Simulation summary

When stannite Cu2HgSiTe4 is calculated with mBEEF, the theoretical widest band gap in the vicinity of the Fermi level is 0.287 eV and the theoretical energy gap between occupied and unoccupied states is 0.287 eV.

We ran CAM-B3LYP on orthorhombic B8N3P4As in Pmm2 and found that its theoretical widest band gap in the vicinity of the Fermi level is 4.337 eV and its theoretical energy gap between occupied and unoccupied states is 4.337 eV.

We ran SOGGA on rhombohedral KInCl3 in R-3 and found that its theoretical widest band gap in the vicinity of the Fermi level is 1.952 eV and its theoretical energy gap between occupied and unoccupied states is 1.952 eV.

Experiment gives undoped Ge0.8Si0.2 (diamond, random alloy, Fd-3m) a band gap of 0.85 eV (300 K). We ran DFT (r2SCAN) on neutral Ge on the Si site in monoclinic ordered Ge0.8Si0.2 in C2/m (30-atom simulation cell) and found that its theoretical widest band gap in the vicinity of the Fermi level is 0.629 eV and its theoretical energy gap between occupied and unoccupied states is 0.629 eV.

Experiment gives undoped Ba5Nb4O15 (P-3m1) a band gap of 3.59 eV (powder, UV-vis diffuse reflectance). When a Zr-for-Nb substitution (3-fold site) in hexagonal perovskite Ba5Nb4O15 (1/4 substitution) is calculated with DD-RSH-CAM, the theoretical widest band gap in the vicinity of the Fermi level is 3.091 eV, the theoretical energy gap between occupied and unoccupied states is 0.000 eV, the net magnetic moment of the simulation cell (spin only) is 1 Bohr magnetons and the max. atomic spin moment m_s is 0.380 Bohr magnetons.

We ran r2SCAN+D3(BJ)-ATM on monoclinic InAl3As3Sb in Pm and found that its theoretical widest band gap in the vicinity of the Fermi level is 1.175 eV and its theoretical energy gap between occupied and unoccupied states is 1.175 eV.

We ran DFT (r2SCAN) on a Sb-for-Po substitution in trigonal La2S2Po in P-3m1 (1/6 substitution) and found that its theoretical widest band gap in the vicinity of the Fermi level is 1.479 eV and its theoretical energy gap between occupied and unoccupied states is 0.000 eV.

We ran rVV10 on GaAl2Te3 in C2/m and found that its theoretical widest band gap in the vicinity of the Fermi level is 1.004 eV and its theoretical energy gap between occupied and unoccupied states is 1.004 eV.

When a neutral O-site vacancy in orthorhombic La2OS2 in Ibam (30-atom simulation cell) is calculated with hybrid DFT (HSE06) (remark: doubtful: the moment doesn't fit the electron count, so bands are partly filled on this k-mesh), the theoretical widest band gap in the vicinity of the Fermi level is 1.851 eV, the theoretical energy gap between occupied and unoccupied states is 0.000 eV, the net magnetic moment of the simulation cell (spin only) is 1 Bohr magnetons and the max. atomic spin moment m_s is 0.073 Bohr magnetons.

In the lab, undoped MgTiO3 (R-3) shows a band gap of 3.7 eV (298 K). When a Pb-for-Ti substitution in LiNbO3-type MgTiO3 (1/8 substitution) is calculated with PBE0, the theoretical widest band gap in the vicinity of the Fermi level is 5.066 eV and the theoretical energy gap between occupied and unoccupied states is 5.066 eV.

Experiment gives BiSbSe2Te (phase not stated) a band gap of 0.3 eV (single crystal, approximate, bulk gap of topological insulator). When rhombohedral BiSbSe2Te in R3m is calculated with LAK, the theoretical widest band gap in the vicinity of the Fermi level is 0.836 eV and the theoretical energy gap between occupied and unoccupied states is 0.836 eV.

When rhombohedral ordered ZnS0.25Te0.75 in R3m is calculated with BEEF-vdW, the theoretical widest band gap in the vicinity of the Fermi level is 0.538 eV and the theoretical energy gap between occupied and unoccupied states is 0.538 eV.

When a Pb-for-Sn substitution in monoclinic Sr2CaSnTe4 in P2/m (1/4 substitution) is calculated with hybrid DFT (HSE06), the theoretical widest band gap in the vicinity of the Fermi level is 2.354 eV and the theoretical energy gap between occupied and unoccupied states is 2.354 eV.

In the lab, undoped TaNO (P21/c) shows a band gap of 2.4 eV. When a P-for-N substitution in beta-TaNO in P2_1/c (4.17% P doping) is calculated with hybrid DFT (HSE06), the theoretical widest band gap in the vicinity of the Fermi level is 2.291 eV and the theoretical energy gap between occupied and unoccupied states is 2.291 eV.

We ran PBE0 on a neutral As-site vacancy in monoclinic BaGeAs2O8 in C2/m (36-atom simulation cell) and found that its theoretical widest band gap in the vicinity of the Fermi level is 3.816 eV, its theoretical energy gap between occupied and unoccupied states is 3.816 eV, its net magnetic moment of the simulation cell (spin only) is 1 Bohr magnetons and its max. atomic spin moment m_s is 0.746 Bohr magnetons.

When a Re-for-Ge substitution in double perovskite MgLa2GeO6 (1/4 substitution) is calculated with hybrid DFT (HSE06), the theoretical widest band gap in the vicinity of the Fermi level is 3.014 eV, the theoretical energy gap between occupied and unoccupied states is 3.014 eV and the net magnetic moment of the simulation cell (spin only) is 3 Bohr magnetons.

We ran hybrid DFT (HSE06) on a neutral Ge vacancy in SnGeTe2 in Fdd2 (32-atom cell) and found that its theoretical widest band gap in the vicinity of the Fermi level is 0.557 eV and its theoretical energy gap between occupied and unoccupied states is 0.000 eV.

When a Ge-for-Al substitution (next to 2 P and 2 Sb) in tetragonal Al3P2Sb in I-4m2 (1/15 substitution) is calculated with hybrid DFT (HSE06), the theoretical widest band gap in the vicinity of the Fermi level is 0.848 eV, the theoretical energy gap between occupied and unoccupied states is 0.275 eV, the net magnetic moment of the simulation cell (spin only) is 1 Bohr magnetons and the max. atomic spin moment m_s is 0.133 Bohr magnetons.

When P substituting for O in Cs3MoO3F3 in R3 (1 in 9) is calculated with DFT-PBEsol (remark: doubtful), the theoretical widest band gap in the vicinity of the Fermi level is 0.977 eV.

We ran DFT (r2SCAN) on a neutral native Ca interstitial in orthorhombic Ca3SnSe4 in Cmmm (32-atom simulation cell) and found that its theoretical widest band gap in the vicinity of the Fermi level is 0.887 eV and its theoretical energy gap between occupied and unoccupied states is 0.887 eV.

When a Cl-for-Se substitution (next to 3 Cd and 1 Zn) in trigonal Cd2ZnSeTe2 in P3m1 (1/6 substitution) is calculated with hybrid DFT (HSE06), the theoretical widest band gap in the vicinity of the Fermi level is 0.671 eV and the theoretical energy gap between occupied and unoccupied states is 0.000 eV.

As measured, undoped CuAlSe2 (I-42d) has a band gap of 2.61 eV (diffuse reflectance). When Tl substituting for Al in chalcopyrite CuAlSe2 in I-42d (1 in 10) is calculated with GW (G0W0@r2SCAN), the theoretical widest band gap in the vicinity of the Fermi level is 1.154 eV and the theoretical energy gap between occupied and unoccupied states is 1.154 eV.

We ran B3LYP on a neutral Ti-site vacancy (site 1 of 2) in trigonal ordered Hf0.2Ti0.8S2 in P-3m1 (45-atom simulation cell) and found that its theoretical widest band gap in the vicinity of the Fermi level is 1.296 eV and its theoretical energy gap between occupied and unoccupied states is 1.296 eV.

When thortveitite (Sc2Si2O7) in C2/m is calculated with DD-RSH-CAM, the theoretical widest band gap in the vicinity of the Fermi level is 8.846 eV and the theoretical energy gap between occupied and unoccupied states is 8.846 eV.

When a neutral Te-site vacancy (site 1 of 4) in monoclinic BiTe2 in C2/m (36-atom simulation cell) is calculated with B3LYP, the theoretical widest band gap in the vicinity of the Fermi level is 1.322 eV and the theoretical energy gap between occupied and unoccupied states is 1.322 eV.

When As substituting for Se in MgAl2Se4 in I-4 (1 in 20) is calculated with hybrid DFT (HSE06) (remark: doubtful), the theoretical widest band gap in the vicinity of the Fermi level is 1.874 eV.

Experiment gives undoped Cu2ZnSiS4 (orthorhombic wurtz-stannite, Pmn21) an optical gap of 3.25 eV (optical band edge). We ran evGW0@r2SCAN on a Zr-for-Zn substitution in wurtzite-stannite Cu2ZnSiS4 (1/4 substitution) and found that its theoretical widest band gap in the vicinity of the Fermi level is 1.552 eV.

We ran DD-r2SCANH on a neutral Pb-site vacancy in triclinic MgPb2SnS4 in P-1 (32-atom simulation cell) and found that its theoretical widest band gap in the vicinity of the Fermi level is 0.994 eV and its theoretical energy gap between occupied and unoccupied states is 0.994 eV.

When a neutral O interstitial defect in tetragonal CsMg4Bi3 in P4/mmm (32-atom simulation cell) is calculated with GW (G0W0@r2SCAN), the theoretical widest band gap in the vicinity of the Fermi level is 0.654 eV and the theoretical energy gap between occupied and unoccupied states is 0.654 eV.

When a Ti-for-Sn substitution in tetragonal MgTl2SnS4 in I-42m (1/4 substitution) is calculated with GW (G0W0@HSE06), the theoretical widest band gap in the vicinity of the Fermi level is 2.108 eV and the theoretical energy gap between occupied and unoccupied states is 2.108 eV.

We ran DFT-PBEsol on a neutral Sr-site vacancy (next to 1 S and 5 Se) in monoclinic ordered SrS0.25Se0.75 in P2/c (32-atom simulation cell) (remark: doubtful: the moment doesn't fit the electron count, so bands are partly filled on this k-mesh) and found that its theoretical widest band gap in the vicinity of the Fermi level is 2.110 eV and its theoretical energy gap between occupied and unoccupied states is 0.000 eV.

When tetragonal ordered In0.25Al0.75As in P-4m2 is calculated with EV93, the theoretical widest band gap in the vicinity of the Fermi level is 1.568 eV and the theoretical energy gap between occupied and unoccupied states is 1.568 eV.